LiCu3TiS4 (P-43m) | hybrid DFT (HSE06) | enthalpy of formation: -0.98 eV/atom
Ti2AgC (P-3m1) | DFT-PBEsol | enthalpy of formation: -0.53 eV/atom
Zr6NiSb2 (P-62m) | DFT (r2SCAN) | enthalpy of formation: -0.65 eV/atom
Mg17Zn5Ga2Se24 (Pm) | HSEsol | enthalpy of formation: -1.18 eV/atom
InGa5Al2N8 (I-4m2) | r²SCAN+rVV10 | enthalpy of formation: -0.83 eV/atom
Ag2Cd2Be2AlBS8 (P-4) | r²SCAN+rVV10 | enthalpy of formation: -0.79 eV/atom
Cs18Br19 (P-1) | r²SCAN+rVV10 | enthalpy of formation: -1.99 eV/atom
Sr4Nb5O15 (C2/m) | DFT (r2SCAN) | enthalpy of formation: -3.12 eV/atom
SnGeF6 (P1) | r²SCAN+rVV10 | enthalpy of formation: -2.62 eV/atom
Ti8Ga2C4Sb3 (R3m) | DFT (r2SCAN) | enthalpy of formation: -0.73 eV/atom
CsGa3Th3Te3 (P-31m) | r²SCAN+rVV10 | enthalpy of formation: -1.12 eV/atom
RbTa2SbO8 (P2/c) | r²SCAN+rVV10 | enthalpy of formation: -2.52 eV/atom
Re5B6 (P63/mmc) | DFT (r2SCAN) | enthalpy of formation: -0.38 eV/atom
Lu3Ni25 (P3m1) | DFT (r2SCAN) | enthalpy of formation: -0.15 eV/atom
trisilicon tetranitride (C2/m) | DFT (r2SCAN) | enthalpy of formation: -1.19 eV/atom [measured: Si3N4 (P63): formation enthalpy -828 kJ/mol (powder, 298.15 K, fluorine combustion calorimetry)]
Rb6BaCa4Zr3O14 (C2/m) | DFT (r2SCAN) | enthalpy of formation: -2.81 eV/atom